Compound & Symmetry & System & Method & Result & measured \\
\hline
Ti3Mo2Ga3 & No. 193 & He at an interstitial site & DFT (r2SCAN) & binding energy of one added He atom -2.08 eV; volume that one added He atom takes up 7.3 Å³; change of the cell's net moment with one He atom added 0.00 μB & - \\
ThIr2 & No. 227 & - & DFT-PBE & formation energy -0.81 eV/atom & formation enthalpy = -234 kJ/mol (high-temperature direct synthesis calorimetry) \\
AlB2-type ytterbium diboride(10-11) surface & - & - & DFT-PBE & surface energy 1.48 J/m2 & - \\
InAs with 47% GaAs, doped with 10^19.2 cm⁻³ Be, grown at 500 °C with anion share 0.2 and 10^−1 bar of hydrogen, annealed at 400 °C & - & - & VASP (PBEsol with hybrid band edges) & log10 of the holes per cm³ 19.03; acceptor level 0.0173 eV; log10 of the compensating charge per cm³ 18.27; log10 of the solubility per cm³ 18.39; supersaturation 0.209 eV & - \\
Cu2Al(001) surface & No. 63 & - & RPBE & adsorption energy of H by RPBE 0.08 eV; adsorption energy of CH3 by RPBE 1.12 eV; adsorption energy of H less that of CH3 by RPBE -1.04 eV & - \\
NaAlGe2O6 & No. 5 & - & DFT (r2SCAN) & formation energy -2.20 eV/atom & - \\
KRh2ZnAs & No. 139 & - & r2SCAN+rVV10 & volume 19.2 Å³/atom & - \\
AgAlTi2O6 & No. 148 & - & DFT (r2SCAN) & density 4.95 g/cm³; cohesive energy 6.07 eV/atom & - \\
TiVRe2(311) surface & No. 225 & - & r2SCAN+rVV10 & work function 4.12 eV & - \\
TlCdGaS4(100) surface & No. 82 & - & r2SCAN+rVV10 & semilocal ionisation energy 7.25 eV; semilocal electron affinity 5.67 eV & - \\
YAuSn & No. 186 & - & r2SCAN+rVV10 & net magnetic moment 0.00 μB/atom & - \\
BaAgAs(001) surface & No. 129 & - & r2SCAN+rVV10 & surface energy 0.42 J/m2 & - \\
ScMo2CN2(0001) surface & No. 194 & - & PET-MAD, on a structure that it relaxed and DFT didn't & adsorption energy of C by a learned potential, which relaxed the structure 3.26 eV & - \\
FeB-type zirconium monogermanide & - & - & DFT (r2SCAN) & formation energy -0.88 eV/atom & - \\
Hf2Pd & I4/mmm & - & DFT (r2SCAN) & net magnetic moment 0.00 μB/atom & - \\
Ba2Pd2In & C2/c & compare: mixture & DFT (LDA) & volume in LDA 25.86 Å³ per atom; formation energy in LDA -0.622 eV per atom & - \\
In2ZrI6 & P21/c & gap: HSE06, wavelength: 589, thickness: 500 & an independent-particle absorption spectrum with spin-orbit coupling (PBE, with HSE06's shift) & computed height of the onset of absorption above the band gap with spin-orbit coupling 0.16 eV; spread of the onset of absorption between polarisations with spin-orbit coupling 0.07 eV; absorption coefficient at 589 nm with spin-orbit coupling 9.82 per μm; limiting solar efficiency of a film 500 nm thick with spin-orbit coupling 23.0 %; refractive index at 589 nm with spin-orbit coupling 3.77; birefringence at 589 nm with spin-orbit coupling 0.573 & - \\
WSe2 grown in a hydrogen ambient (10^−3.5 bar, 1000 °C, anion share 0.3) with Nb at a doping level of 10^19.5 cm⁻³ and given a post-growth anneal at 425 °C & - & - & our DFT code (r2SCAN) & log10 of the holes per cm³ 19.27; supersaturation -0.841 eV & - \\
TiCoGa4Ge & No. 123 & - & BEEF-vdW & net magnetic moment 0.00 μB/atom & - \\
MgAu8 & No. 162 & - & DFT (r2SCAN) & density 16.86 g/cm³; cohesive energy 3.36 eV/atom; states at Fermi level 0.28 per eV per atom & - \\
half-Heusler ZrCoSb(100) surface & - & - & learned potential, on a structure that it relaxed and DFT didn't & adsorption energy of C by a learned potential, on a structure that it relaxed and DFT didn't 2.84 eV; adsorption energy of CH3 by a learned potential, on a structure that it relaxed and DFT didn't -0.34 eV; adsorption energy of C less that of CH3 by a learned potential, on a structure that it relaxed and DFT didn't 3.19 eV & - \\
H2O adsorbed on a Ge–Si dimer of the Ge(100) surface under −1% strain & - & - & PySCF (PBE0-D3) & binding energy of the intact molecule 0.515 eV; barrier to moving the hydrogen 0.352 eV; binding energy of the split molecule 2.08 eV; energy released on splitting 1.56 eV & - \\
CaCoSi & No. 129 & - & DFT-PBE & density 3.73 g/cm³; energy above competing phases -9 meV/atom; cohesive energy 4.36 eV/atom; states at Fermi level 0.61 per eV per atom & - \\
Ca3OsC & No. 47 & - & r2SCAN+rVV10 & volume 25.9 Å³/atom & - \\